Simulation summary

At the DFT-r2SCAN level, La3Y8Cr4ThN20 (P422) shows a maximum magnetic moment on an individual atom of 0.18 Bohr magnetons, a net magnetization of 0.02 T, an abs(P(E_F)) of 95 % and a ferromagnetic stabilization energy relative to the lowest competing magnetic order of 4 meV per magnetic atom.

At the DFT-r2SCAN level, FeCuS₂ (Pmc2₁) shows a G of 27 GPa and a Young's modulus E of 72 GPa. Experiment gives FeCuS2 (tetragonal chalcopyrite, I-42d) a shear modulus of 26.94 GPa (ceramic, 300 K, derived from ultrasonic sound velocities) and a Young's modulus of 69.9 GPa (ceramic, 300 K, derived from ultrasonic sound velocities).

According to r2SCAN+U, GeMoO₄ (Cmmm) has a crystallographic density D_x of 6.20 g/cm^3.

According to r2SCAN+U, VCa₃O₄ (I4/mmm) has an average volume per atom of 12.8 Å^3/atom.

According to vdW-DF-cx, TiNF (Pmmn) has an average volume per atom of 11.8 Å^3/atom.

According to DFT-r2SCAN, orthorhombic perovskite TaNaO₃ (Pnma) has a G of 103 GPa and a Young's modulus E of 247 GPa.

At the r2SCAN+rVV10 level, GaAlTe2 (R3m) shows a crystallographic density D_x of 4.76 g/cm^3, an E_hull (compound itself excluded from the hull) of 1 meV per atom and an E_coh of 3.38 eV/atom.

According to DFT-r2SCAN, the MoAgNaO₄(301) surface (Imma) (remark: may be polar) has a surface energy per unit area of 0.53 J/m2.

According to r2SCAN+rVV10, Tl₇Hg₂ (P3̄m1) has a formation energy per atom of 0.00 eV/atom.

At the DFT-r2SCAN level, CuLi₃O₂ (Ibam) shows a formation energy per atom of -1.62 eV/atom.

At the DFT-r2SCAN level, the W₂Ti₃N₆(0001) surface (R3̄m) shows an electron work function of 7.04 eV.

At the DFT-r2SCAN level, NaBiSe2 (P41212) shows a theoretical E_g of 1.24 eV.